{"formula": "Ba3CuPdO5", "sg": "Imma", "xc": "r²SCAN", "largest atomic moment [μB]": 0.48, "magnetisation [T]": 0.00, "lead of parallel spins over the best other order [meV per magnetic atom]": -71}
{"formula": "ordered ZrMoI2.5Cl4.5", "sg": "P1", "xc": "r²SCAN+U", "largest atomic moment [μB]": 2.16, "magnetisation [T]": 0.00, "lead of parallel spins over the best other order [meV per magnetic atom]": -109}
{"formula": "Zr5Sb3", "sg": "P6_3/mcm", "xc": "r²SCAN+rVV10", "largest atomic moment [μB]": 0.22, "magnetisation [T]": 0.09, "size of the spin polarisation at Fermi level [%]": 22}
{"formula": "Mn7O8", "sg": "Fm-3m", "xc": "r²SCAN+rVV10", "largest atomic moment [μB]": 4.15, "magnetisation [T]": 0.21, "lead of parallel spins over the best other order [meV per magnetic atom]": -99}
{"formula": "K2Mn3S4", "sg": "C2/m", "xc": "r²SCAN", "largest atomic moment [μB]": 4.02, "magnetisation [T]": 0.00, "lead of parallel spins over the best other order [meV per magnetic atom]": -300}
{"formula": "Sr2CrOsO6", "sg": "R-3", "xc": "r²SCAN+U", "largest atomic moment [μB]": 2.28, "magnetisation [T]": 0.00, "lead of parallel spins over the best other order [meV per magnetic atom]": -230, "observed": "ordered moment 2.03 μB (for Cr, give or take 0.3, at 2 K, by neutron diffraction, on a powder), saturation moment per atom 0.022 μB (polycrystal, 4.5 K, vibrating-sample magnetometry up to 35 T)"}
{"formula": "FeVMoO7", "sg": "P-1", "xc": "r²SCAN+U", "largest atomic moment [μB]": 3.85, "magnetisation [T]": 0.00, "lead of parallel spins over the best other order [meV per magnetic atom]": -8}
{"formula": "MgV2Se4", "sg": "I41/amd", "xc": "r²SCAN", "largest atomic moment [μB]": 1.87, "magnetisation [T]": 0.30, "lead of parallel spins over the best other order [meV per magnetic atom]": 11}
{"formula": "Li3MoBr6", "sg": "P-62m", "xc": "r²SCAN+D4", "largest atomic moment [μB]": 1.87, "magnetisation [T]": 0.00}
{"formula": "FeBrF", "sg": "C2/m", "xc": "r²SCAN+rVV10", "largest atomic moment [μB]": 3.39, "magnetisation [T]": 0.00, "lead of parallel spins over the best other order [meV per magnetic atom]": -3}
{"formula": "ordered Rb0.5K0.5CrSe", "sg": "P4mm", "xc": "r²SCAN", "largest atomic moment [μB]": 3.85, "magnetisation [T]": 0.00, "size of the spin polarisation at Fermi level [%]": 0.0, "lead of parallel spins over the best other order [meV per magnetic atom]": -370}
{"formula": "Fe2VO4", "sg": "Imma", "xc": "r²SCAN", "largest atomic moment [μB]": 3.62, "magnetisation [T]": 0.32, "size of the spin polarisation at Fermi level [%]": 10, "observed": "Fe2VO4 (spinel, Fd-3m): saturation moment per atom 0.109 μB (4.2 K)"}
{"formula": "TlMnBr3", "sg": "Pnma", "xc": "r²SCAN+U", "largest atomic moment [μB]": 4.55, "magnetisation [T]": 0.00, "lead of parallel spins over the best other order [meV per magnetic atom]": -26}
{"formula": "Gd4Ni4Si7", "sg": "Cmcm", "xc": "r²SCAN", "remark": "the magnetic order is undecided", "largest atomic moment [μB]": 7.10, "magnetisation [T]": 0.00, "size of the spin polarisation at Fermi level [%]": 0.0, "lead of parallel spins over the best other order [meV per magnetic atom]": -6}
{"formula": "Li6FeCl8 Suzuki phase", "xc": "r²SCAN+U", "largest atomic moment [μB]": 3.61, "magnetisation [T]": 0.00, "lead of parallel spins over the best other order [meV per magnetic atom]": -1}
{"formula": "rhombohedral Cr2S3", "sg": "R-3", "xc": "r²SCAN+rVV10", "remark": "the magnetic order is undecided", "largest atomic moment [μB]": 2.63, "magnetisation [T]": 0.00, "lead of parallel spins over the best other order [meV per magnetic atom]": -29, "observed": "ordered moment 1.36 μB (β, for Cr, 4.2 K, Cr II site)"}